Simulation summary

Fr3YS3 (C2/m) by r2SCAN+rVV10 => calculated E$_g$^dir 2.52 eV, calculated E$_{gap}$ with SO coupling 2.49 eV, calculated smallest direct gap including spin–orbit coupling (SOC) 2.49 eV
C₁₅H₁₂AgN₃O₃S (No. 2) by r2SCAN+rVV10 => calculated E$_g$^dir 2.35 eV
Cs$_3$Rb$_2$PuO$_6$ (C2/m, no. 12) by DFT-r2SCAN => calculated E$_g$^dir 2.39 eV, calculated E$_{gap}$ with SO coupling 1.75 eV
CsAgZnS$_2$ (Cmme, no. 67) by r2SCAN+rVV10 => calculated E$_g$^dir 2.66 eV [observed: band gap = 2.12 eV (UV-vis diffuse reflectance)]